{"formula": "dilead molybdate", "sg": "C2/m", "case": "under uniaxial strain of +2% in the [100] direction", "xc": "DFT-PBEsol", "mean atomic volume [Å³ per atom]": 17, "experiment": "unstrained Pb2MoO5 (C2/m): volume 16.98 Å³/atom (diffraction)"}
{"formula": "clausthalite (lead(II) selenide)", "case": "(111) plane strained biaxially by +1%", "xc": "DFT-PBE", "mean atomic volume [Å³ per atom]": 30, "experiment": "unstrained PbSe (Fm-3m): volume 28.71 Å³/atom (diffraction)"}
{"formula": "Bi2Se3O10", "sg": "C2/c", "case": "(001) plane strained biaxially by -3.6%", "xc": "PET-MAD-S 1.6 (machine-learned potential)", "mean atomic volume [Å³ per atom]": 14, "experiment": "unstrained Bi2Se3O10 (C2/c): volume 14.59 Å³/atom (173 K, diffraction)"}
{"formula": "caesium bismuthide", "sg": "Fm-3m", "xc": "revPBE+D3(BJ)", "mean atomic volume [Å³ per atom]": 53}
{"formula": "lanthanum aluminum germanide", "sg": "I4_1md", "xc": "DFT-r2SCAN", "mean atomic volume [Å³ per atom]": 24, "experiment": "volume 23.23 Å³/atom (diffraction)"}
{"formula": "Ruddlesden-Popper MoSr2O4", "case": "(001) plane strained biaxially by +3%", "xc": "PET-OMAD-S (machine-learned potential)", "mean atomic volume [Å³ per atom]": 14}
{"formula": "ordered AlP0.5As0.5", "sg": "R3m", "case": "(0001) plane strained biaxially by +2.4%", "xc": "GFN1-xTB (tight binding)", "mean atomic volume [Å³ per atom]": 22}
{"formula": "ordered ZrS0.5Se1.5", "sg": "P-3m1", "xc": "PBE+D3(BJ)", "remark": "doubtful", "mean atomic volume [Å³ per atom]": 24}
{"formula": "WC-type niobium mononitride", "case": "(0001) plane strained biaxially by +0.75%", "xc": "rev-vdW-DF2", "mean atomic volume [Å³ per atom]": 11, "experiment": "unstrained NbN (P-6m2): volume 10.44 Å³/atom (diffraction)"}
{"formula": "3C-silicon carbide", "xc": "PBE+D3(BJ)", "mean atomic volume [Å³ per atom]": 10, "experiment": "volume 10.35 Å³/atom (diffraction)"}
{"formula": "GeSi7C7Sn", "sg": "P3m1", "xc": "DFT-PBE", "mean atomic volume [Å³ per atom]": 12}
{"formula": "Hf2NiCu intermetallic", "sg": "Amm2", "case": "(001) plane strained biaxially by +1%", "xc": "SevenNet-0 (machine-learned potential)", "mean atomic volume [Å³ per atom]": 17}